Formula & Space group & System & Method & Remark & Volume [Å³ per atom] & experiment \\
\hline
soda niter (NaNO₃) & - & - & PET-MAD-S 1.6 (machine-learned potential) & - & 12.2 & volume 12.69 Å³/atom (diffraction) \\
Zn₂Cd₂MgTe₅ & C2/m, #12 & - & PBE & - & 26.6 & - \\
MoWO₄ & P4̄2₁m, #113 & - & PET-MAD-S 1.6 (machine-learned potential) & - & 11.1 & - \\
Hf3ZrO8 & Amm2 & -0.8% uniaxial strain along [100] & optB88-vdW & - & 11.0 & - \\
NiCeSi₂ & Cmcm, #63 & -2% equibiaxial strain in (001) & PBE & - & 16.6 & - \\
Mg₄SSeTe₂ & P4̄2m, #111 & - & PET-OMat-S+D3(BJ) (machine-learned potential) & - & 28.2 & - \\
Cd₂AsCl & R3m, #160 & - & PBEsol & - & 28.6 & - \\
Zn₈Cd₂S₈TeSe & Pm, #6 & ε_[100] = +1.5%, uniaxial & Stillinger-Weber (force field) & - & 22.1 & - \\
Te₂MoO₉ & Cmmm, #65 & - & PBE & - & 15.6 & - \\
ferroelectric lithium metatantalate & R3c, #161 & relaxed from the Cc phase & revPBE & - & 11.2 & volume 10.56 Å³/atom (diffraction) \\
Zn₅Mg₃O₈ & P3m1, #156 & ε_[11̄00] = +1%, uniaxial & SevenNet-0 (machine-learned potential) & - & 12.4 & - \\
HgCdS₂ & R3m, #160 & +1.2% equibiaxial strain in (0001) & r2SCAN & - & 26.1 & - \\
zinc metasilicate & C2/m, #12 & ε_[010] = -1.5%, uniaxial & PBEsol & - & 9.4 & unstrained ZnSiO3 (C2/c): volume 11.05 Å³/atom (diffraction) \\
SnGe & F4̄3m, #216 & -3% equibiaxial strain in (001) & GFN1-xTB (tight binding) & - & 27.6 & - \\
nickel phosphorus triselenide & R3, #146 & -0.75% equibiaxial strain in (0001) & rev-vdW-DF2 & - & 20.7 & - \\
rubidium tetrafluoroaluminate & P4/mmm, #123 & - & PBE & - & 14.8 & volume 14.07 Å³/atom (diffraction) \\
KB₃C₅ & Amm2, #38 & - & PBEsol & - & 14.1 & - \\
Cu₂CaGe₂ & I4/mmm, #139 & - & PET-OMAD-S (machine-learned potential) & - & 16.9 & - \\
TaZrC₂ & P4/mmm, #123 & - & PBE & - & 12.0 & - \\
RuWN & P4/nmm, #129 & ε_[100] = -2.4%, uniaxial & PBEsol & - & 11.2 & - \\
ScGaO3 & C2/m & - & PBEsol & - & 11.0 & - \\
NiWZr & Imma, #74 & spins antiparallel between neighbouring (110) planes & r2SCAN & - & 16.3 & - \\
SiGe₂N₄ & P2₁/m, #11 & - & PET-OMat-S (machine-learned potential) & - & 12.0 & - \\
Hf₄Ti₄CN₇ & Amm2, #38 & external pressure of 10 GPa & PBEsol & - & 10.2 & - \\
ZnCdO₂ & R3m, #160 & -0.5% equibiaxial strain in (0001) & PBEsol & - & 13.7 & - \\
palladium monoselenide & P6₃/mmc, #194 & ε_[0001] = +1%, uniaxial & r2SCAN & - & 18.5 & unstrained PdSe (P42/mbc): volume 19.50 Å³/atom (153 K, diffraction) \\
boron monoarsenide & P6₃/mmc, #194 & ε_[112̄0] = +1.5%, uniaxial & vdW-DF & - & 20.9 & unstrained BAs (F-43m): volume 13.63 Å³/atom (diffraction) \\
Al₄Ni₃Pt & P4/mmm, #123 & - & SevenNet-0 (machine-learned potential) & - & 12.7 & - \\
SnZr₃Hf₄ & Pmm2, #25 & ε_[010] = -1.5%, uniaxial & PBE & - & 22.6 & - \\
TiZrMn₂O₆ & R3, #146 & +3.6% equibiaxial strain in (0001) & PBEsol & not the ground state & 11.7 & - \\
GeSi₃ & R3m, #160 & -0.75% equibiaxial strain in (0001) & Tersoff (force field) & - & 20.4 & - \\
CoTi & Pm3̄m, #221 & external pressure of 8 GPa & EAM (force field) & - & 13.4 & - \\